Calculated properties

GFN1-xTB (tight binding) gives Bi3SbSeTe5 (Cm, no. 8) (-1% biaxial strain in the (100) plane) a cell volume per atom of 29.3 Å3/atom. SCAN gives AgCu2Sb (F-43m, no. 216) (at 2 GPa) a cell volume per atom of 16.1 Å3/atom. MACE-MPA-0+D3(BJ) (machine-learned potential) predicts that KLaHf2O6 (I-42m, no. 121) (+3% uniaxial strain along [001]) has a cell volume per atom of 13.7 Å3/atom. DFT-PBE predicts that CoAuGe2 (Pmn21) (-1.5% uniaxial strain along [100]) has a cell volume per atom of 16.0 Å3/atom. Stillinger-Weber (force field) predicts that ZnTe (P63mc) (+0.75% uniaxial strain along [11-20]) has a cell volume per atom of 28.5 Å3/atom. When unstrained ZnTe (F-43m) is measured, the volume is 28.22 Å³/atom (diffraction). DFT-PBE gives InAlAsSb (Pmm2) a cell volume per atom of 29.6 Å3/atom. DFT-PBEsol gives Si3CGe2 (P3m1, no. 156) (at 2 GPa) a cell volume per atom of 17.1 Å3/atom. DFT-PBEsol predicts that lanthanum niobate (Cmmm, no. 65) has a cell volume per atom of 14.5 Å3/atom. When LaNbO4 (C2/c) is measured, the volume is 13.85 Å³/atom (diffraction).